Simulation summary

formula; symmetry; system; measured; theory; result
orthorhombic ordered AgCl0.5I0.5; Amm2; -; -; rVV10; "density 6.209 g/cm^3; average nearest-neighbour interatomic distance 2.916 Å; lattice parameter along the a axis 4.088 Å; unit-cell edge length b 3.977 Å; lattice constant c 12.44 Å; Ag-site bond distance averaged over the first neighbor shell 3.114 Å"
inverse spinel magnesium orthostannate; Imma; -; Mg2SnO4 (Fd-3m): density = 4.74 g/cm³; r²SCAN; "density 4.763 g/cm^3; average nearest-neighbour interatomic distance 2.017 Å; lattice parameter along the a axis 6.040 Å; unit-cell edge length b 6.218 Å; lattice constant c 8.589 Å; Mg-site bond distance averaged over the first neighbor shell 2.060 Å"
cubic calcium difluoride; Fm-3m; [001] axis strained uniaxially by -1%; unstrained CaF2 (fluorite, Fm-3m): density = 3.2 g/cm³; GGA-PBE; "density 3.108 g/cm^3; average nearest-neighbour interatomic distance 2.384 Å; shortest Ca–neighbor distance in the first coordination shell 2.384 Å; maximum distance from Ca to its first-shell neighbors 2.384 Å; average transverse strain 0.213 %"
orthorhombic dicalcium stannate; Pbam; -; a = 5.754, b = 9.702, c = 3.266 Å (diffraction, on the paper's own axes); GGA-PBE; "density 4.623 g/cm^3; average nearest-neighbour interatomic distance 2.183 Å; lattice parameter along the a axis 5.803 Å; unit-cell edge length b 9.837 Å; lattice constant c 3.308 Å; ⟨d_NN⟩ (Ca site, 6-fold coordination) 2.406 Å"
tetragonal AISe; I4/mcm; -; AgInSe2 (chalcopyrite, I-42d): density = 5.8 g/cm³; r²SCAN; "density 6.630 g/cm^3; average nearest-neighbour interatomic distance 2.764 Å; lattice parameter along the a axis 7.540 Å; lattice constant c 6.707 Å; ⟨d_NN⟩ (Ag site, 10-fold coordination) 3.245 Å"
FeVO4; Cmcm; -; "a = 5.628, b = 8.272, c = 6.112 Å (diffraction, on the paper's own axes); FeVO4 (P-1): density = 3650 kg/m³, or 3.65 g/cm³"; GGA-PBE; "density 3.831 g/cm^3; average nearest-neighbour interatomic distance 1.765 Å; lattice parameter along the a axis 5.672 Å; unit-cell edge length b 8.378 Å; lattice constant c 6.230 Å; ⟨d_NN⟩ (V site, 4-fold coordination) 1.735 Å"
orthorhombic NaZnVO4; Cmcm; -; -; GGA-PBEsol; "density 4.057 g/cm^3; average nearest-neighbour interatomic distance 1.819 Å; lattice parameter along the a axis 5.627 Å; unit-cell edge length b 8.684 Å; lattice constant c 6.811 Å; ⟨d_NN⟩ (Zn site, 2-fold coordination) 1.970 Å"
tetragonal Pt5GaP; P4/mmm; -; a = 3.897, c = 6.651 Å (tetragonal); GGA-PBE; "density 16.55 g/cm^3; average nearest-neighbour interatomic distance 2.546 Å; lattice parameter along the a axis 3.945 Å; lattice constant c 6.941 Å; ⟨d_NN⟩ (Ga site, 12-fold coordination) 2.811 Å"
Cd2Ta2O7; Fd-3m; +4.5% biaxial strain in the (110) plane; -; GGA-PBEsol; "density 7.802 g/cm^3; average nearest-neighbour interatomic distance 2.062 Å; shortest O–neighbor distance in the first coordination shell 1.929 Å; maximum distance from O to its first-shell neighbors 2.351 Å; out-of-plane strain ε_⊥ for the (110) orientation -2.979 %"
LuNi2B2Si; I4/mmm; -; -; GGA-PBEsol; "density 7.697 g/cm^3; average nearest-neighbour interatomic distance 2.115 Å; lattice parameter along the a axis 3.888 Å; lattice constant c 9.761 Å; ⟨d_NN⟩ (Si site, 2-fold coordination) 1.982 Å"
rhombohedral Mg2AsCl; R3m; -; -; GGA-PBEsol; "density 2.546 g/cm^3; average nearest-neighbour interatomic distance 2.531 Å; lattice parameter along the a axis 4.366 Å; lattice constant c 18.84 Å; ⟨d_NN⟩ (As site, 4-fold coordination) 2.516 Å"
monoclinic triiron tetraselenide; C2/m; ferromagnetic (010) sheets with alternating magnetization; Fe3Se4 (monoclinic, pseudo NiAs type, C2/m): density = 6.52 g/cm³ (powder, 293 K, X-ray density from cell, neutron diffraction); GGA-PBEsol; "density 7.664 g/cm^3; average nearest-neighbour interatomic distance 2.346 Å"
tetragonal Sr2TiSnO6; P4/mmm; -; -; rVV10; "density 5.542 g/cm^3; average nearest-neighbour interatomic distance 2.149 Å; lattice parameter along the a axis 4.039 Å; lattice constant c 8.040 Å; ⟨d_NN⟩ (Sr site, 8-fold coordination) 2.825 Å"
tetragonal YPt2PbP; P4/nmm; -; -; GGA-PBEsol; "density 11.97 g/cm^3; average nearest-neighbour interatomic distance 2.652 Å; lattice parameter along the a axis 4.443 Å; lattice constant c 10.08 Å; ⟨d_NN⟩ (Pb site, 5-fold coordination) 2.687 Å"
cubic Ti4PdPt3Si4; P-43m; -; -; GGA-PBEsol; "density 8.330 g/cm^3; average nearest-neighbour interatomic distance 2.519 Å; lattice parameter along the a axis 5.833 Å; ⟨d_NN⟩ (Si site, 4-fold coordination) 2.526 Å"
V3W; Fm-3m; -; -; GGA-PBEsol; "density 10.29 g/cm^3; average nearest-neighbour interatomic distance 2.604 Å; lattice parameter along the a axis 6.013 Å; ⟨d_NN⟩ (W site, 8-fold coordination) 2.604 Å"
Li6CdCl8; Fm-3m; -; -; GGA-PBE; "density 2.540 g/cm^3; average nearest-neighbour interatomic distance 2.615 Å; lattice parameter along the a axis 10.46 Å; ⟨d_NN⟩ (Cd site, 6-fold coordination) 2.620 Å"
hexagonal gallium monosulfide; P-6m2; -; GaS (P63/mmc): density = 3910 kg/m³; PBE+D3(BJ); "density 3.951 g/cm^3; average nearest-neighbour interatomic distance 2.340 Å; lattice parameter along the a axis 3.588 Å; lattice constant c 15.34 Å; ⟨d_NN⟩ (S site, 3-fold coordination) 2.340 Å"
caesium silver antimony chloride double perovskite; -; under biaxial strain of +1.5% in the (001) plane; -; GGA-PBEsol; "density 3.919 g/cm^3; average nearest-neighbour interatomic distance 2.847 Å; shortest Cl–neighbor distance in the first coordination shell 2.582 Å; maximum distance from Cl to its first-shell neighbors 2.710 Å; out-of-plane strain ε_⊥ for the (001) orientation -1.238 %"
rhombohedral sodium hexafluoroarsenate(V); R-3; -; -; GGA-PBE; "density 3.154 g/cm^3; average nearest-neighbour interatomic distance 1.890 Å"
η2-AlCu; -; starting from the P-1 structure; density = 5.31 g/cm³ (η); LDA; "density 5.703 g/cm^3; average nearest-neighbour interatomic distance 2.418 Å; lattice parameter along the a axis 11.84 Å; unit-cell edge length b 4.012 Å; lattice constant c 6.760 Å; lattice angle β of the conventional cell 124.8 °"
monoclinic bismuth(III) iodide; C2/m; -; BiI3 (R-3): density = 5.7 g/cm³ (293 K); PBE+D3(BJ); "density 5.749 g/cm^3; average nearest-neighbour interatomic distance 3.090 Å; lattice parameter along the a axis 7.516 Å; unit-cell edge length b 13.02 Å; lattice constant c 7.390 Å; lattice angle β of the conventional cell 109.5 °"
hexagonal NbSnS2Se2; P-6m2; -; -; PBE+D3(BJ); "density 5.620 g/cm^3; average nearest-neighbour interatomic distance 2.606 Å; lattice parameter along the a axis 3.510 Å; lattice constant c 12.01 Å; ⟨d_NN⟩ (Sn site, 6-fold coordination) 2.601 Å"
rhombohedral Bi; R-3m; -; density = 9.747 g/cm³ (at STP), a = 4.546, c = 11.862 Å (hexagonal axes, 298 K, asymmetric X-ray film method); GGA-PBEsol; "density 10.08 g/cm^3; average nearest-neighbour interatomic distance 3.080 Å; lattice parameter along the a axis 4.528 Å; lattice constant c 11.63 Å; minimum pair distance r_min around Bi sites 3.080 Å"